DFT results

compound	space group	case	functional	remark	result	measured
Hf2TiMoN2	Amm2	-	PBEsol+DMFT	-	largest local d moment surviving at long times in the paramagnet 0.110 μ_B; largest instantaneous d-shell magnetic moment 1.729 μ_B; mass enhancement m*/m 1.105	-
ordered NbWS3.5Se0.5	P3m1	-	GFN1-xTB (tight binding)	-	calculated bandgap energy 0.00 eV	-
La2Te2S	R-3m	-3% biaxial strain in the (0001) plane	HSE06+D3	-	CBM effective mass 0.44 m₀	-
CrRh	Pmma	-	MACE-MPA-0 (machine-learned potential)	-	E_f -0.09 eV/atom	-
CdZr2Mo	P4/mmm	-	TM	doubtful	⟨v_F⟩ 3.534 10⁵ m/s	-
CaIn2Pb	P4/mmm	-	r²SCAN	-	E_f -0.41 eV/atom	-
Bi2RuFeO6	C2/m	-	PBEsol	-	a-axis lattice constant 5.700 Å; length of lattice vector b 5.325 Å; lattice parameter c 7.986 Å; ρ 9.192 g/cm3; ⟨d_NN⟩ 2.012 Å; lattice angle β of the conventional cell 90.77 degrees	-
CuAu-type CuInS2	-	uniaxially strained by +0.5% along [110]	PBEsol	-	R(589 nm) 26.31 %; RI at 589 nm 2.837; extinction coefficient κ (λ = 589 nm) 0.823; RI at 193 nm 1.809; extinction coefficient κ (λ = 193 nm) 1.774	unstrained CuInS2 (chalcopyrite, I-42d): refractive index 2.6
Zn2BiI	P4/mmm	-	PBEsol	-	ρ 7.778 g/cm3; ⟨d_NN⟩ 2.912 Å; a-axis lattice constant 4.136 Å; lattice parameter c 5.823 Å; ⟨d_NN⟩ (Zn site, 6-fold coordination) 2.920 Å	-
Mg3Se2S	Pm	-	mBJ	-	m_h* (harmonic average over directions) 0.944 m₀	-
Al2NP	R3m	6 GPa	LC-ωPBE	-	volume 14.0 Å³/atom	-
Co3Fe2Pt	P3m1	-	HSE06	doubtful: it includes the strain energy of another functional's geometry	E_f -0.19 eV/atom	-
KNaLiAg3P2	R3m	-	PBEsol	-	m_h* (harmonic average over directions) 0.197 m₀; optical transition energy (median) 2.121 eV	-
Cu2Al3	P-3m1	uniaxially strained by +2.4% along [1-100]	MGGAC	-	calculated bandgap energy 0.00 eV	-
Cr3Rh13	Amm2	16 GPa	r²SCAN	-	electronic density of states near the Fermi level (within about 0.4 eV) 1.019 states/eV per atom; spin polarization P close to the Fermi level 13.00 %	-
MgZn2Cl6	C2/m	biaxial ε_∥ = -1.5%, (001) plane	rVV10	-	volume 21.6 Å³/atom	-
BaPbSe3	I4/mcm	-	PET-MAD-S 1.6 (machine-learned potential)	-	E_f -1.12 eV/atom	-
AgRu	Pm-3m	-	AM05	-	E_f 0.90 eV/atom	-
Cd3ZnS2Te2	R3m	-1% biaxial strain in the (0001) plane	HISS+SOC	-	calculated bandgap energy 0.91 eV	-
CaCo5	P6/mmm	+1.2% shear, axes [11-20] and [1-100]	PBEsol	-	⟨d_NN⟩ 2.462 Å; shortest Ca–X distance (X in the first shell) 2.802 Å; distance from calcium to the furthest atom in its first coordination sphere 3.123 Å	-
Ti2TaNbCo12	P4/mmm	-0.8% uniaxial strain along [100]	PBEsol	-	volume 11.2 Å³/atom	-
SnSe2	R-3m	-	rev-vdW-DF2	-	volume 27.0 Å³/atom	SnSe2 (P-3m1): volume 25.74 Å³/atom (diffraction)
KCuBi2O2Se2	P-4m2	on the lattice of AgCuBi2O2Se2	PBEsol	-	CBM effective mass 0.20 m₀	-
Li7TaO6	R3	+0.75% shear strain between [0001] and [11-20]	DSH	-	calculated bandgap energy 7.77 eV	-